According to SCAN, Rh₃Nb (space group No. 221) has a modulus of elasticity in shear (isotropic) of 167 GPa, a polycrystalline elastic modulus E of 419 GPa, an isotropic transverse contraction ratio of 0.252, an elastic constant C11 of 450 GPa, an elastic constant C12 of 198 GPa and an elastic constant C13 of 198 GPa.

According to revTPSS, AlB2-type ZrB₂ (space group No. 191) has a modulus of elasticity in shear (isotropic) of 246 GPa, a polycrystalline elastic modulus E of 557 GPa, an isotropic transverse contraction ratio of 0.130, an elastic constant C11 of 587 GPa, an elastic constant C12 of 54.7 GPa and an elastic constant C13 of 130 GPa. In the lab, ZrB2 (P6/mmm) shows a shear modulus of 231.7 GPa (single crystal, 300 K, rectangular parallelepiped resonance), a Young's modulus of 503 GPa (297 K), a Poisson's ratio of 0.14 (298 K), a C11 of 568 GPa (hexagonal), a C12 of 56.9 GPa (single crystal, 300 K) and a C13 of 120.5 GPa (single crystal, 300 K).

According to GGA-PBE, α-NbO2 (space group I41/a) has a modulus of elasticity in shear (isotropic) of 82.0 GPa, a polycrystalline elastic modulus E of 218 GPa, an isotropic transverse contraction ratio of 0.328, an elastic constant C11 of 341 GPa, an elastic constant C12 of 121 GPa and an elastic constant C13 of 158 GPa. When it is measured, the shear modulus is 97.7 GPa (tetragonal, 298 K, Hill average from single-crystal constants, ultrasonic pulse), the Poisson's ratio is 0.319 (tetragonal, 296 K, Hill average from single-crystal constants, ultrasonic pulse), the C11 is 433 GPa (295 K, ultrasonic velocities), the C12 is 93 GPa (low-temperature phase (distorted rutile), at low temperature) and the C13 is 171 GPa (low-temperature phase (distorted rutile), single crystal, low temperature).

At the vdW-DF3-opt2 level, Y-123 (Cu₃YBa₂O₇) shows a modulus of elasticity in shear (isotropic) of 60.7 GPa, a polycrystalline elastic modulus E of 157 GPa, an isotropic transverse contraction ratio of 0.292, an elastic constant C11 of 229 GPa, an elastic constant C12 of 125 GPa and an elastic constant C13 of 71.2 GPa. As measured, it has a shear modulus of 38.5 GPa (291 K, bulk YBCO with microcracks), a Young's modulus of 182 GPa (orthorhombic, 300 K, self-flux grown, AFM force spectroscopy) and a Poisson's ratio of 0.163 (4.2% porosity, nominal oxygen content).